r²SCAN gives LiLuC2O6 [R-3] (+1.6% uniaxial strain parallel to [0001]) a lowest ω_opt(Γ) (< 0 if imaginary) of 95.06 cm^-1, a relative permittivity ε_r (electronic contribution, averaged over directions) of 2.863, a directionally averaged long-wavelength refractive index of 1.692 and a birefringence Δn (n_e − n_o) of -0.211.
r²SCAN gives NaInSnF6 [P312] a total (electronic + ionic) dielectric constant of 9.4.
optB88-vdW gives Rh2PdAl [I4/mmm] a D(E) averaged from about 0.2 eV below to about 0.2 eV above E_F of 1.235 states/eV per atom and a Fermi-surface average of v_F of 2.350 10⁵ m/s.
PET-MAD-S 1.6 (machine-learned potential) predicts that Cu3TaSe2Te2 [Cmm2] has an average κ_L at 300 K of 4.693 W/(m·K) and a directionally averaged lattice thermal conductivity at 300 K without isotope scattering of 4.737 W/(m·K).
r²SCAN+SOC gives RuPt2Al4 [R-3m] (+1% uniaxial strain parallel to [0001]) a D(E) averaged from about 0.2 eV below to about 0.2 eV above E_F of 0.255 states/eV per atom.
TM predicts that Sn3SSe5 [P3m1] has a conduction-band effective mass of 0.34 m_e.
r²SCAN+SOC predicts that Ta2Nb2Au [C2/m] has a V/N of 17.8 A^3/atom.
MS2 gives CsAu3Te2 [P-3m1] (remark: doubtful: it includes the strain energy of another functional's geometry) an E_f of -0.30 eV/atom.
r²SCAN gives Pb6CdSe7 [I4/mmm] (remark: without LO-TO splitting) an ω_max(Γ) of 181 cm^-1.
HSE06 predicts that VRu2Si [Fm-3m] (at 2.5 GPa) (remark: not the ground state) has a D(E) averaged from about 0.2 eV below to about 0.2 eV above E_F of 0.418 states/eV per atom, a spin polarization near the Fermi level of 99.50 % and a largest atomic spin magnetic moment of 1.131 μ_B.
PBEsol predicts that CaAgSbO4 [I-4] (remark: without LO-TO splitting) has an ω_max(Γ) of 708 cm^-1.
r²SCAN predicts that Zr3SiSe [Cmcm] (+0.8% isotropic strain within the (001) plane) has an a-axis length of 3.697 Å, a b-axis lattice constant of 12.54 Å, a lattice parameter c of 9.049 Å, a D_calc of 6.025 g/cm3, a nearest-neighbor distance averaged over all atoms of 2.643 Å and a shortest Zr–neighbor distance in the first coordination shell of 2.526 Å.
HSE06 predicts that MgIn2Cl4 [C2/m] has a computed E_gap of 3.16 eV.
r²SCAN predicts that Fr2KH3 [I4/mmm] has an orientationally averaged effective hole mass (harmonic average) of 0.763 m_e.
B1WC predicts that Pd3PtAg2S6 [P-3m1] (under 8 GPa pressure) has a computed E_gap of 0.93 eV.
PBEsol predicts that TeO2 [C2] has a V/N of 15.1 A^3/atom. Experiment gives TeO2 (P41212) a volume of 14.70 Å³/atom (diffraction).
PET-MAD-S 1.6 (machine-learned potential) predicts that Ga6P3Sb2As [Cm] has a v_L (polycrystal) of 4.925 km/s, a speed of sound (shear waves, polycrystal) of 2.896 km/s and a θ_D from elastic constants of 334.6 K.
LDA predicts that SrPdAs [P6_3/mmc] has a D(E) averaged from about 0.2 eV below to about 0.2 eV above E_F of 0.743 states/eV per atom.
SCAN+rVV10 gives TiRhAs [F-43m] (+1% uniaxial strain along [111]) an elastic strain energy of 0.723 meV per atom and an axial stress under uniaxial loading (tensile positive) of 1.784 GPa.
r²SCAN+rVV10 gives 2H-VS2 [P6_3/mmc] a D(E) averaged from about 0.2 eV below to about 0.2 eV above E_F of 0.155 states/eV per atom, a spin polarization near the Fermi level of -57.24 % and a largest atomic spin magnetic moment of 1.013 μ_B.
MACE-MPA-0 (machine-learned potential) predicts that HfZr2N [C2] (+1% uniaxial strain along [100]) has a lowest ω_opt(Γ) (< 0 if imaginary) of 78.48 cm^-1.
HSE06 predicts that Ag4Sn2SeS3Te2 [P1] has an orientationally averaged effective hole mass (harmonic average) of 0.295 m_e and a mixing enthalpy with respect to Cmc21 Ag2SnSe2Te and Cmc21 Ag2SnS2Te of 0.180 meV per atom.
DD-r²SCANH predicts that Cu2SbPS8 [C2] has a computed direct band gap of 1.907 eV.
HSE06 predicts that Y2ZnFe3 [R-3m] (remark: doubtful) has an E_f of 0.00 eV/atom.
PET-OMat-S (machine-learned potential) predicts that Ag2AsS3 [Imm2] (-4.5% biaxial strain in the (100) plane) has a V/N of 21.9 A^3/atom.
N12-SX gives ST12 Ge (+1.5% isotropic strain within the (001) plane) a computed direct band gap of 0.844 eV.
TPSS predicts that Mo2Cu [I4/mmm] has an E_f of 0.30 eV/atom.
PET-OMAD-S (machine-learned potential) predicts that ScAl3N4 [Amm2] (-2.4% uniaxial strain parallel to [010]) has a V/N of 11.3 A^3/atom.
LDA (VWN) gives Ta2Ga [P6_3/mmc] a D(E) averaged from about 0.2 eV below to about 0.2 eV above E_F of 0.739 states/eV per atom.
r²SCAN gives MoMnFeAl [P4mm] ((100)-plane biaxial strain: +3.6%, cell clamped out of plane) a lowest ω_opt(Γ) (< 0 if imaginary) of 121.7 cm^-1.
PBEsol+DMFT predicts that Pd3InC [Pm-3m] has a maximum PM-phase persistent d-shell moment of 0.015 μ_B, a largest instantaneous d-electron local moment of 0.832 μ_B and a quasiparticle mass renormalisation of 1.028.
r²SCAN gives AlB2P2As [Imm2] a conduction-band effective mass of 0.32 m_e.